DFT results

| compound | space group | case | method | remark | result | measured |
|---|---|---|---|---|---|---|
| Hf2ZrNbO8 | P2, #3 | - | MACE-MPA-0 (machine-learned potential) | without LO-TO splitting | highest-frequency Γ mode without LO–TO splitting 637 1/cm | - |
| Mn3Fe3GaSi | R3m, #160 | +1% uniaxial strain along [0001] | PBE | doubtful | mean transverse strain ε_trans -0.168 % | - |
| ZnSiPSb | Pmm2 | - | PBE | - | minimum optical phonon frequency ω_min at the Γ point (imaginary modes negative) -84.46 1/cm | - |
| Rb2LiOs2O6 | R-3 | - | PBE | - | V/N 15.1 Å^3/atom | - |
| TaNb2PO10 | P4mm, #99 | on the lattice of TaNb2VO10 | PBEsol | - | nearest-neighbor distance averaged over all atoms 1.820 Å; mean P-site bond distance (CN = 5) 1.697 Å | - |
| beta-Zr2N2S | - | +1.5% shear strain between [1-100] and [11-20] | LDA | - | calculated direct band gap 1.569 eV | - |
| NdMn2Si2 | I4/mmm, #139 | +0.75% uniaxial strain along [110] | PBEsol | - | total magnetic moment per atom 1.31 Bohr magnetons per atom | unstrained NdMn2Si2 (ThCr2Si2 type, I4/mmm): saturation moment per atom 1.03 μB (powder, 4.2 K, at 20 kOe, Faraday method) |
| SnSi4Ge5 | I-4m2, #119 | +1.5% biaxial strain in the (001) plane | PET-OMAD-S (machine-learned potential) | - | V/N 22.9 Å^3/atom | - |
| Hf2MoNbN4 | P-6m2 | - | LDA | - | calculated E_gap 0.00 eV | - |
| SnSiO4 | Cmmm, #65 | +1.5% biaxial strain in the (010) plane | HSE06 | - | calculated E_gap 3.29 eV | - |
| SiGe3 | P-4m2, #115 | - | LDA | - | calculated direct band gap 0.609 eV | - |
| γ-Ge3N4 | Fd-3m | - | PBE+D3 | - | calculated direct band gap 2.220 eV | - |
| TlAuP2 | R3m, #160 | - | PBEsol | - | minimum optical phonon frequency ω_min at the Γ point (imaginary modes negative) 29.48 1/cm | - |
| MgCr2Se4 | Fd-3m, #227 | at 5 GPa | HSE06 | - | total magnetic moment per atom 0.86 Bohr magnetons per atom | - |
| Cd3Zn2S3Se2 | Cm, #8 | +0.75% uniaxial strain along [001] | Stillinger-Weber (force field) | - | V/N 23.9 Å^3/atom | - |
| ScInGaN3 | P3m1, #156 | -2.4% biaxial strain in the (10-10) plane | AM05 | doubtful | harmonic average of the effective mass of holes over crystal directions 0.665 mₑ | - |
| Ta3Re7 | P3m1, #156 | - | PBEsol | - | density ρ 19.71 g/cc; nearest-neighbor distance averaged over all atoms 2.711 Å; cell length a 2.774 Å; c 23.35 Å; mean Ta-site bond distance (CN = 12) 2.871 Å | - |
| Zr4Nb2CN5 | Pm | - | PBEsol | - | heat of formation -1.59 eV/atom | - |
| Mo | Im-3m | - | PBEsol | - | V/N 15.3 Å^3/atom | volume 15.57 Å³/atom (diffraction) |
| Ga4As3Bi | Pmm2, #25 | - | CHGNet 0.3.0 (machine-learned potential) | - | V/N 25.9 Å^3/atom | - |
| PtIn4 | Im-3m, #229 | - | LDA | doubtful | density of states within about 0.2 eV of the Fermi energy 0.551 states/eV per atom | - |
| CuSn4 | Ccce, #68 | +3% biaxial strain in the (010) plane, other dimensions held | PBEsol | doubtful: the k-mesh, or the interpolation on it, may be too coarse | average in-plane stress (tensile positive) 3.672 GPa | - |
| HfZrO4 | P-4m2, #115 | - | r2SCAN | - | V/N 11.2 Å^3/atom | - |
| Mo4S6SeTe | Pm, #6 | at 2 GPa | GFN1-xTB (tight binding) | doubtful: it relaxed to a cell whose proportions differ from the given one's by over 8% | calculated E_gap 0.83 eV | - |
| Ca3Ti2VO9 | Cmcm, #63 | - | PBE+U | - | heat of formation -3.27 eV/atom | - |
| BiSb5Se6 | P3m1, #156 | on the lattice of BiSb5Te6 | r²SCAN+rVV10 | doubtful | density of states within about 0.4 eV of the Fermi energy 0.122 states/eV per atom | - |
| Ge4SSe2Te | Pm | - | PBE+D2 | - | calculated E_gap 0.64 eV | - |
| BiInH6 | P4/mmm, #123 | P4/mmm order with 33% unlike pairs | MACE-MPA-0 (machine-learned potential) | - | V/N 16.3 Å^3/atom | - |
| antifluorite Na2Se | - | +2% uniaxial strain along [001], other dimensions held | PBE | - | nearest-neighbor distance averaged over all atoms 2.981 Å; shortest center-to-vertex distance in the Se coordination polyhedron 2.981 Å; longest Se bond length in the first coordination shell 2.981 Å | - |
| Mo2Si5C7 | R3m, #160 | - | PBEsol | - | density of states within about 0.4 eV of the Fermi energy 0.268 states/eV per atom | - |
| Ti9Nb | P-6m2, #187 | at 10 GPa | r2SCAN | - | V/N 16.2 Å^3/atom | - |
| rhombohedral BiAlO3 | R3c | - | PBEsol | - | cell length a 5.374 Å; c 13.30 Å; density ρ 8.505 g/cc; nearest-neighbor distance averaged over all atoms 1.974 Å; shortest center-to-vertex distance in the Al coordination polyhedron 1.886 Å; longest Al bond length in the first coordination shell 1.971 Å | a = 5.375, c = 13.391 Å (powder), density 8.201 g/cm³ (perovskite, from unit-cell volume) |